Simulation summary

We ran LDA on CoNi3B2 [Fmm2] (+1.5% (001) biaxial strain) and found that its computed E_gap is 0.00 eV.
We ran PBE on a freestanding sheet of Bi3SbTe6 and found that its computed E_gap is 0.89 eV.
Experimentally, unstrained GeS (orthorhombic layered, Pnma) has a band gap of 1.69 eV (80 K, optical absorption). We ran revPBE on alpha-germanium monosulfide (-2.4% (100) biaxial strain) and found that its computed E_gap is 0.53 eV.
We ran PBEsol on CuAu-ordered GaAlAs2 [P-4m2] (-1% biaxial strain in the (001) plane) and found that its computed E_gap is 1.00 eV.
When NbCl2I2 [Immm] is calculated with PBE0@PBE, the computed E_gap is 2.51 eV.
We ran optB88-vdW on Ta2HfNbCo6Ga2 [P3m1] and found that its computed E_gap is 0.00 eV.
We ran PBEsol on Au3Bi2 [P-3m1] and found that its computed E_gap is 0.00 eV.
Experiment gives HgS (α, P3121) a band gap of 2.03 eV (direct). We ran AM05 on mercury sulfide [P63mc] and found that its computed E_gap is 0.00 eV.
We ran PBEsol on Ta2Nb2CN3 [P4/mmm] (at a pressure of 4 GPa) and found that its computed E_gap is 0.00 eV.
When MgNiCo4O8 [F-43m] is calculated with PBEsol, the computed E_gap is 0.00 eV.
In the lab, unstrained Cd2Ta2O7 (Fd-3m) shows a band gap of 3.35 eV. When Cd2Ta2O7 [Fd-3m] (+4.5% biaxial strain in the (110) plane, other dimensions held) is calculated with PBEsol, the computed E_gap is 1.58 eV.
When ordered PbZr0.5Ti0.5O3 [I4/m] (+3% (001) biaxial strain) is calculated with PBE, the computed E_gap is 2.09 eV.
We ran r2SCAN on tetragonal ZrOS [P4/nmm] (-0.75% biaxial strain in the (001) plane) and found that its computed E_gap is 1.15 eV.
When unstrained ReSSe (alloy, P-1) is measured, the optical gap is 1.39 eV (exciton peak in optical absorption). When ReSSe [P-3m1] (+3% (0001) biaxial strain) is calculated with PBE+D3(BJ), the computed E_gap is 0.00 eV.
When unstrained PbSe (Fm-3m) is measured, the band gap is 0.26 eV (295 K, optical absorption edge). When rock-salt PbSe [Fm-3m] (+0.8% biaxial strain in the (001) plane) is calculated with HSE06, the computed E_gap is 0.93 eV.
We ran HSEsol on SrCaCr2O5 [Pmmm] (remark: not the ground state) and found that its computed E_gap is 0.00 eV.
We ran HSE06@PBE on CaFCl [P63/mmc] (-0.75% [1-100] uniaxial strain) and found that its computed E_gap is 7.17 eV.
As measured, Ta2O5 (phase not stated) has a band gap of 4.2 eV (300 K). We ran r2SCAN on tantalum pentoxide [Pmmn] and found that its computed E_gap is 2.66 eV.
We ran HSE06@PBE on K3Ta2NbO9 [P4/mmm] (-1% (110) biaxial strain) and found that its computed E_gap is 3.50 eV.
When GeSiCSn [Pmm2] (at 4.5 GPa) is calculated with PBEsol, the computed E_gap is 0.00 eV.
When ZnGa6SiN8 [Pm] (at a pressure of 9 GPa) is calculated with PBE0@PBE, the computed E_gap is 4.16 eV.
When BaMgF2Cl2 [Cm] is calculated with RPBE, the computed E_gap is 5.30 eV.
When ordered W0.25Mo0.75S2 [Pmm2] is calculated with HSE06@PBE, the computed E_gap is 1.41 eV.
When L10 MnGa [P4/mmm] (at a pressure of 3 GPa) is calculated with PBE, the computed E_gap is 0.00 eV.
We ran r2SCAN on Li7Pb2 [Cmmm] (+0.75% [100] uniaxial strain) and found that its computed E_gap is 0.00 eV.
When AlB2N3 [Imm2] is calculated with PBEsol, the computed E_gap is 2.92 eV.
We ran r2SCAN on K2AgFeF6 [Fm-3m] (remark: not the ground state) and found that its computed E_gap is 1.18 eV.
When Hf3Si3N8 [C2] is calculated with HSE06@PBE, the computed E_gap is 2.99 eV.
In the lab, GaP (P63mc) shows a band gap of 2.19 eV (nanostructure, film, 10 K, photoluminescence excitation). When wurtzite GaP [P63mc] (-1.5% biaxial strain in the (0001) plane) is calculated with GW (G0W0 from PBE), the computed E_gap is 2.03 eV.
When unstrained In0.5Ga0.5As (alloy, F-43m) is measured, the band gap is 0.75 eV. We ran PBE on ordered In0.5Ga0.5As [Cm] (under uniaxial strain of +2.4% in the [010] direction, other dimensions fixed) and found that its computed E_gap is 0.00 eV.
When Hf3SnO8 [Cmmm] is calculated with PBE, the computed E_gap is 2.14 eV.
When ordered Hf0.5Zr0.5 [Cmmm] (at a pressure of 4.5 GPa) is calculated with r2SCAN+rVV10, the computed E_gap is 0.00 eV.